Computed values

Crystal & Symmetry & Method & Result & experimental value \\
\hline
calcium monosilicide (CaSi) & F4̄3m, cubic & PBE+D3(BJ) & volume per atom 38 Å³/atom & CaSi (Cmcm): volume = 24.22 Å³/atom (diffraction) \\
In₂PBr & P6̄m2, hexagonal & LDA & me* 0.61 m_e & - \\